DFT results

dhcp aluminium / r²SCAN / volume per atom 16.0 Å³/atom [experimental value: Al (Fm-3m): volume = 16.60 Å³/atom (diffraction)]
trigonal SrPtUO6 [P-31c, no. 163] / r²SCAN / volume per atom 15.2 Å³/atom